DFT results

1. Ti2PtSe6 in #12, under 6 GPa: r2SCAN+rVV10 volume 20.0 Å³/atom
2. Rb2CsRuF6 in #225: r²SCAN volume 21.1 Å³/atom
3. chalcopyrite zinc germanium arsenide in #122, (100) in-plane biaxial strain of +1%: SevenNet-0 (machine-learned potential) volume 23.7 Å³/atom [measured: unstrained ZnGeAs2 (I-42d): volume 22.40 Å³/atom (diffraction)]
4. Sc4NiIn3 in #123, FM ordering: SOGGA11 volume 22.3 Å³/atom